{"compound": "TaMnNi5Rh", "space_group": "Pmmm", "system": "+1.6% uniaxial strain along [010]", "method": "MS1", "net magnetization [Bohr magnetons per atom]": 0.73}
{"compound": "CrCo3Te4", "space_group": "P-43m", "method": "DFT-r2SCAN", "net magnetization [Bohr magnetons per atom]": 1.12}
{"compound": "CsVAs2O7", "space_group": "C2", "system": "+4.5% biaxial strain parallel to (010), zero out-of-plane strain", "method": "CAM-B3LYP", "net magnetization [Bohr magnetons per atom]": 0.18}
{"compound": "Mn3Ge", "space_group": "P63/mmc", "system": "+2.4% uniaxial strain along [1-100]", "measured": "unstrained Mn3Ge (D0_22, I4/mmm): saturation moment per atom = 0.23 μB (298 K, composition Mn3.4Ge)", "method": "DFT-PBEsol", "net magnetization [Bohr magnetons per atom]": 1.11}
{"compound": "Ni6ZnPb", "space_group": "P-6m2", "method": "v2-sregTM", "net magnetization [Bohr magnetons per atom]": 0.18}
{"compound": "NiPt", "space_group": "Amm2", "system": "+1% uniaxial strain along [001]", "measured": "unstrained Ni0.5Pt0.5 (alloy, Fm-3m): saturation moment per atom = 0.22 μB (average moment per atom)", "method": "DFT-r2SCAN", "net magnetization [Bohr magnetons per atom]": 0.64}
{"compound": "GdAu2Pb", "space_group": "Fm-3m", "method": "TASK", "net magnetization [Bohr magnetons per atom]": 1.79}
{"compound": "BaLuCuFeO5", "space_group": "P4mm", "system": "uniaxial strain ε = -0.75% along [110]", "method": "MS-PBEl", "remark": "not the ground state", "net magnetization [Bohr magnetons per atom]": 0.54}
{"compound": "V3S4Se2", "space_group": "P3m1", "method": "r2SCAN+D3(BJ)", "net magnetization [Bohr magnetons per atom]": 0.33}
{"compound": "D019 Fe3Ga", "space_group": "P63/mmc", "system": "uniaxial strain ε = +1% along [0001]", "method": "TASK", "net magnetization [Bohr magnetons per atom]": 1.89}
{"compound": "Fe7Pd", "space_group": "I4/mmm", "method": "PBEsol+SOC", "net magnetization [Bohr magnetons per atom]": 2.35}
{"compound": "Sr2CuF8", "space_group": "C2/m", "method": "DFT-HSE06", "net magnetization [Bohr magnetons per atom]": 0.09}
{"compound": "Sc5Co4Si", "space_group": "P4/mmm", "method": "DFT-PBEsol", "net magnetization [Bohr magnetons per atom]": 0.14}
{"compound": "Cr2WCo5", "space_group": "Cmmm", "method": "DFT-PBEsol", "net magnetization [Bohr magnetons per atom]": 0.04}
{"compound": "hexagonal USi2", "system": "ε_biax = +1% in the (10-10) plane", "method": "DFT-r2SCAN", "net magnetization [Bohr magnetons per atom]": 0.73}
{"compound": "CoNiPd4", "space_group": "Amm2", "system": "at the lattice parameters of IrNiPd4", "method": "vdW-DF2", "net magnetization [Bohr magnetons per atom]": 0.68}